Simulation summary

With PBEsol, we obtain for a neutral Mo vacancy (next to 4 Mo and 4 W) in WMo3 in P4/mmm (32-atom cell) an average displacement of first-nearest-neighbor atoms away from the defect site of -0.017 Å and a maximum host-atom displacement Δr_max of 0.028 Å.
Experimentally, ZnO (wurtzite, P63mc) has a bulk modulus of 139 GPa (low-temperature limit). With PET-OMat-S (machine-learned potential), we obtain for zinc blende ZnO a K0 of 128 GPa.
Calculations on Cs3KPd2Cl8 in Fmmm with PBEsol yield a K–neighbour distance averaged over the 8 closest atoms of 3.303 Å.
With rev-vdW-DF2, we obtain for a 2D form of 1T-HfS2 (2-layer-thick film) an electron affinity χ of 5.32 eV.
Calculations on Ga4Al3As7 in Cm with PBE0@PBE yield a computed largest energy gap near the Fermi level of 2.281 eV and a computed electronic gap between occupied and empty levels of 2.281 eV.
With r2SCAN+rVV10, we obtain for Pb2SnSe3 in P-3m1 an atomic volume of 28.2 Å3/atom.
Calculations on Pb substituting for Ga in In2GaP2Sb in P3m1 (1 in 4) with PET-OMat-S (machine-learned potential) yield a substitution energy of 0.94 eV.
Calculations on VMo3Te2S6 in Pm with vdW-DF-cx (remark: doubtful: it includes the strain energy of another functional's geometry) yield a formation energy per atom of -0.77 eV atom⁻¹.
Calculations on an In-for-Mg substitution (InMg) (next to 3 Ge and 9 Mg) in Mg5Ge in R32 (1 out of 20) with PBE (remark: doubtful) yield an electronic density of states near the Fermi level (within about 0.4 eV) of 0.452 states/eV per atom.
Calculations on a neutral Te-on-Se antisite defect (TeSe) (site 2 of 3) in Mo4SSe3Te4 in P3m1 (supercell size: 48 atoms, reference: pure elements) with vdW-DF-cx (remark: doubtful: it includes the strain energy of another functional's geometry) yield a formation enthalpy of 0.61 eV.
With LDA, we obtain for an In-for-Si substitution (InSi) (site 1 of 2) in SnGeSi2O8 in Cmm2 (1 out of 4) (remark: doubtful) a total magnetization of the cell of 0.322 μ_B and a highest spin moment of any atom of 0.075 μ_B.
With LDA, we obtain for a (101) slab of ThCr2Si2-type BaRh2As2 (slab thickness = 7.7 Å) a workfunction of 4.00 eV.
With PBEsol, we obtain for a neutral Al monovacancy (VAl) (site 1 of 2) in InGaAl2N4 in Pm (32-atom simulation cell) a total magnetization of the cell of 3.001 μ_B and a highest spin moment of any atom of 0.448 μ_B.
Calculations on a neutral Ca vacancy in Ca2NF in R-3m (28-atom cell) with LDA yield a computed largest energy gap near the Fermi level of 1.769 eV and a computed electronic gap between occupied and empty levels of 0.186 eV.
When Ta2O5 (Amm2) is measured, the band gap is 4.0 eV (powder, diffuse reflectance). Calculations on Ta2O5 in Cmmm with PBE yield a computed direct band gap of 2.876 eV.
With r2SCAN+rVV10, we obtain for a Ni-for-Co substitution (NiCo) in TaCo2 in Fd-3m (1 out of 16) (remark: doubtful) a total magnetization of the cell of 22.01 μ_B.
With MACE-MPA-0 (machine-learned potential), we obtain for NaSrPbLaTi4O12 in P-42m a formation energy per atom of -3.02 eV atom⁻¹.
Calculations on the (11-20) surface of MgCdZn2O4 in P3m1 (8.3 Å film) with PBEsol yield an electron affinity χ of 4.50 eV.
Calculations on Li2TaNbO6 in R3 with WC yield a computed largest energy gap near the Fermi level of 3.396 eV and a computed electronic gap between occupied and empty levels of 3.396 eV.
Calculations on FeCo2Pd5 in Pm with EAM (force field) yield an atomic volume of 13.6 Å3/atom.
With r2SCAN, we obtain for the (010) surface of CdP2 in Pna21 (8.2 Å film) an ionization energy of 5.00 eV.
When HfCl4 (P2/c) is measured, the volume is 27.35 Å³/atom (diffraction). Calculations on HfCl4 in P2/c with optB88-vdW yield an atomic volume of 25.8 Å3/atom.
With rSCAN, we obtain for a neutral Ga monovacancy (VGa) in GaAl3N4 in C222 (biaxially strained by -2.4% in the (110) plane ({100} in cubic notation), cell of 32 atoms, elemental reference states) (remark: doubtful: it includes the strain energy of another functional's geometry) a formation enthalpy of 7.40 eV.
With LDA, we obtain for fluorite-type ScH2 in Fm-3m an electronic density of states near the Fermi level (within about 0.2 eV) of 0.246 states/eV per atom and an average Fermi velocity of 5.420 10⁵ m/s.
Calculations on a (110) slab of CoPtNi in I4mm (slab thickness = 9.3 Å) with r2SCAN yield an electronic density of states near the Fermi level (within about 0.2 eV) of 0.924 states/eV per atom, a spin polarization ratio near the Fermi energy of -67.57 % and a highest spin moment of any atom of 2.182 μ_B.
Calculations on Ti4Pt4SnPb3 in P-43m with PBE yield an electron band mass of 0.59 mₑ.
With r2SCAN, we obtain for a 2D form of 3R-MoSSe in R3m (layer count 1) a computed direct band gap of 1.764 eV.
Calculations on the (010) surface of HfZrO4 in P21/m (5.4 Å film) with PBE yield a mean nearest-neighbor separation of 2.061 Å, a film thickness measured between the outermost atomic centers of 4.821 Å and a shortest interatomic distance of 1.996 Å.
With PBE0@PBE, we obtain for a film with its surfaces parallel to the (110) planes of CsCl (~8 Å thick, outermost Cs replaced by Ag) a computed direct band gap of 2.856 eV.
With PBE, we obtain for Cd2SSe in R-3m an atomic volume of 22.2 Å3/atom.
With HSE06, we obtain for a neutral Bi-on-Te antisite (6-fold site) in a sheet of Bi2Te3 (35-atom cell) a computed largest energy gap near the Fermi level of 0.727 eV, a computed electronic gap between occupied and empty levels of 0.288 eV and a highest spin moment of any atom of 0.237 μ_B.
With MACE-MPA-0 (machine-learned potential), we obtain for a C-for-N substitution (CN) (site 2 of 4) in YScAl4N6 in Cm (1 out of 18) a substitution energy of 3.40 eV.